Simulation summary

AlNbO4 (space group Pnc2) was studied in r2SCAN meta-GGA, where its volume per atom equals 10.1 Å^3/atom. half-Heusler LuNiSb was studied in DFT-LDA, where its volume per atom equals 19.0 Å^3/atom. As measured, LuNiSb (F-43m) has a volume of 20.04 Å³/atom (diffraction). CaLa2PtN (calcium lanthanum platinum nitride) (space group P4/mmm) was studied in r2SCAN meta-GGA, where its volume per atom equals 23.5 Å^3/atom. yttrium scandate (space group R32) was studied in DFT (PBEsol), where its E_f equals -3.58 eV per atom. silicon carbide (space group Imm2) was studied in HSE06 hybrid DFT, where its theoretical VBM–CBM gap equals 1.18 eV. In experiments on SiC (α, P63mc), the band gap is 3.0 eV (300 K). LaBiAl2O6 (lanthanum bismuth aluminum oxide) (space group R3) (ε_biax = +3% in the (0001) plane, all other strains zero) was studied in DFT-LDA, where its E(ε) − E(0) equals 26.61 meV atom⁻¹ and its mean biaxial stress (tension positive) equals 12.54 GPa. Within HSE06@PBE, vacancy-ordered double perovskite rubidium hexaiodoplatinate is found to have a theoretical lowest direct bandgap of 1.000 eV. In the lab, it shows a band gap of 1.33 eV (powder). HfTa3CN3 (space group P3m1) was studied in HISS+SOC, where its theoretical VBM–CBM gap equals 0.00 eV. Within GFN1-xTB (tight binding), ordered Ge0.6Si0.4 (space group R-3m) (biaxial ε_∥ = +3%, (0001) plane) is found to have a lowest zone-center optical phonon frequency (negative if imaginary) of 45.85 1/cm. Within v2-sregTM, Ta2Nb3TiC6 (tantalum niobium titanium carbide) (space group P3m1) is found to have a density of states N(E) averaged over approximately E_F ± 0.4 eV of 0.335 states/eV per atom. rhombohedral aluminum carbide (biaxial ε_∥ = -2%, (10-10) plane) was studied in PET-MAD-S 1.6 (machine-learned potential), where its volume per atom equals 11.2 Å^3/atom. In experiments on unstrained Al4C3 (R-3m), the volume is 11.42 Å³/atom (diffraction). Within r2SCAN meta-GGA, K2NaInI4 (potassium sodium indium iodide) (space group P2/m) is found to have a static dielectric constant ε_0 of 9.1. RbAsF4 (space group C2) was studied in r2SCAN meta-GGA, where its volume per atom equals 18.6 Å^3/atom. Within r2SCAN meta-GGA, TiAgB (space group Cmcm) (+1.2% biaxial strain in the (100) plane) is found to have a density of states N(E) averaged over approximately E_F ± 0.2 eV of 0.421 states/eV per atom, an E(ε) − E(0) of 2.870 meV atom⁻¹ and a mean biaxial stress (tension positive) of 2.777 GPa. Within r2SCAN+rVV10, KLiZrF6 (potassium lithium zirconium fluoride) (space group P312) (remark: doubtful) is found to have a harmonic mean of the directional hole effective masses of 6.918 m0. YFe2Ga2C (yttrium iron gallium carbide) (space group P4/mmm) (ε_biax = +3% in the (001) plane, all other strains zero) was studied in DFT (PBEsol), where its density of states N(E) averaged over approximately E_F ± 0.2 eV equals 0.775 states/eV per atom, its E(ε) − E(0) equals 32.47 meV atom⁻¹ and its mean biaxial stress (tension positive) equals 12.02 GPa.